Compound, Symmetry, System, Theory, Remark, Result, experiment
La3CoSn, Pm-3m, -, HSE06, without LO-TO splitting, highest Γ-point phonon frequency 124 cm^-1, -
Ba3Pd3Zn3Ga2Si, Cm, -, PBEsol, -, bulk elastic modulus 57 GPa, -
WRu2Ag, Cmcm, -, HSEsol, -, calculated bandgap energy 0.0 eV, -
HfNbCN, P4/mmm, -, r2SCAN, -, bulk elastic modulus 296 GPa, -
As2OSeS, P1, -, rMGGAC, -, hole effective mass m_h* harmonically averaged over directions 0.482 m_e, -
Sr2AuP, R3m, -, PBEsol, without LO-TO splitting, highest Γ-point phonon frequency 220 cm^-1, -
KInSTe, Cc, fixed AgInSTe cell, r2SCAN, without LO-TO splitting, highest Γ-point phonon frequency 355 cm^-1, -
HgSe, R3m, -, r2SCAN, -, volume 30 Å³ per atom, HgSe (F-43m): volume 28.07 Å³/atom (diffraction)
BaCaSi4, C2221, -, MACE-MPA-0 (machine-learned potential), -, isotropic aggregate V_S 2.421 km/s; θ_D from the mean sound velocity 282.9 K, -
SrMg2F6, P-31m, -, r2SCAN, -, calculated lowest direct bandgap 8.098 eV, -
Na3AuTe2, R-3c, -, PET-OMat-S (machine-learned potential), without LO-TO splitting, highest Γ-point phonon frequency 191 cm^-1, -
Sc2ZnGeO6, R3, +1.8% [11-20]/[1-100] shear strain, PBEsol, -, lowest optical phonon frequency at Γ (imaginary shown as negative) 101.8 cm^-1; mean high-frequency relative permittivity 4.712; direction-averaged n(0) 2.171, -
BiAlF6, R-3, pressurized to 8 GPa, vdW-DF3-opt2, -, calculated lowest direct bandgap 5.300 eV, -
Ru2PtNi, Cmmm, -, HSE03, -, bulk elastic modulus 298 GPa, -
HfTaNbAl9, Fmm2, -, MACE-MPA-0 (machine-learned potential), -, bulk elastic modulus 145 GPa, -
Li2CuAsS4, I-42m, -, MACE-MPA-0 (machine-learned potential), -, lowest optical phonon frequency at Γ (imaginary shown as negative) 94.74 cm^-1, -
Pb3Ge2Se2Te3, R3m, on the lattice of Pb3Sn2Se2Te3, PBEsol, -, calculated lowest direct bandgap 0.643 eV, -
ScRuRhGa, F-43m, -, HISS, -, bulk elastic modulus 193 GPa, -
CdB2O4, Cccm, "+1.6% strain along [100], no Poisson relaxation", r2SCAN, without LO-TO splitting, highest Γ-point phonon frequency 1199 cm^-1, -
CuAlSnSe4, I-4, +2% biaxial strain in the (001) plane, r2SCAN, -, calculated lowest direct bandgap 1.001 eV, -
BAs, P63/mmc, -, PET-OMat-S (machine-learned potential), -, E_form 1.0 eV/atom, -
Sr3CaRh6Zn2, R3m, -, SG4, -, E_form -0.3 eV/atom, -
CsK4F5, C2/m, -, r2SCAN50+SOC, -, calculated bandgap energy 11.4 eV, -
TiGeSi, F222, -, LAK, -, calculated bandgap energy 0.0 eV, -